Formula & Symmetry & Case & Functional & Remark & Result & experiment \\
\hline
double perovskite strontium aluminum niobate & - & (110) biaxial strain, ε = -0.5% & DFT-PBEsol & - & E_strain 0.691 meV per atom; direction-averaged in-plane stress σip (positive for tension) -1.905 GPa & - \\
SiC & Cmmm & +6.75% shear strain between [010] and [100] & MACE-MPA-0+D3(BJ) (machine-learned potential) & doubtful: it relaxed to a cell whose proportions differ from the given one's by over 8% & E_strain 1.439 meV per atom; shear stress σs 0.708 GPa & - \\
ordered WNbS2Te1.5Se0.5 & Pm, No. 6 & - & DFT (LDA) & doubtful: it includes the strain energy of another functional's geometry & energy relative to the composition-weighted average of WNbS2Se2 and WNbS2Te2 in their R3m forms -0.290 meV per atom & - \\
molybdenum triselenide & Pnma, No. 62 & - & r2SCAN+rVV10 & - & V/N 26.4 Å^3/atom & - \\
V2HfS4Se2 & P-3m1, No. 164 & - & DFT (LDA) & doubtful & formation energy from the elements -1.10 eV atom⁻¹ & - \\
Pd2Ca2Si & Immm, No. 71 & with the lattice vectors of La2Pd2Si & DFT-r2SCAN & - & electron-phonon resistivity at 300 K 27.3 μΩ·cm & - \\
Ni2CoFe & P4/mmm, No. 123 & (001) biaxial strain, ε = +2% & SCAN & - & magnetic moment per atom 1.50 Bohr magnetons per atom & - \\
pyrite-type silicon dioxide & - & - & DFT-PBEsol & - & calculated minimum vertical band gap 4.383 eV & SiO2 (P42/mnm): optical gap 8.75 eV (single crystal, 290 K, optical absorption threshold) \\